Computed values

Task: estimate the DFT-r2SCAN result for CrAgRbO<sub>3</sub> [Pnma].
Answer: magnetization M 0.33 μ_B/atom

Task: estimate the r2SCAN+D3(BJ) result for ZrCl<sub>3</sub> [P6<sub>3</sub>/mcm] (-0.8% (0001) biaxial strain) (remark: doubtful: the k-points may have missed a band edge, or a crossing of bands).
Answer: density of electronic states g(E) within roughly 0.2 eV on either side of the Fermi level 0.066 states/eV per atom

Q: What does DFT-PBEsol give for ordered Si<sub>1.5</sub>Ge<sub>1.5</sub>N<sub>4</sub> [R3] (remark: doubtful)?
A: The harmonic mean of the directional hole effective masses is 1.486 m_0.

Task: estimate the DFT (LDA) result for Sn<sub>2</sub>NiCu<sub>5</sub> [Pmm2].
Answer: density of electronic states g(E) within roughly 0.2 eV on either side of the Fermi level 0.341 states/eV per atom

Task: estimate the MACE-MPA-0 (machine-learned potential) result for NbTaO<sub>5</sub> [Cm].
Answer: atomic volume 14.5 Å^3/atom

Task: estimate the DFT-PBEsol result for Sn<sub>2</sub>PbBaO<sub>6</sub> [P4/mmm] (at p = 5 GPa) (remark: doubtful).
Answer: harmonic mean of the directional hole effective masses 1.380 m_0

Task: estimate the r2SCAN+rVV10 result for Al<sub>4</sub>Cu<sub>2</sub>NiPt [Pmmm] (-1% (001) biaxial strain).
Answer: density of electronic states g(E) within roughly 0.2 eV on either side of the Fermi level 0.230 states/eV per atom

Task: estimate the DFT-PBE result for AlB2-type WB<sub>2</sub>.
Answer: calculated electronic band gap 0.00 eV
In experiments on WB2 (P63/mmc), the band gap is 0 eV (metallic, no gap).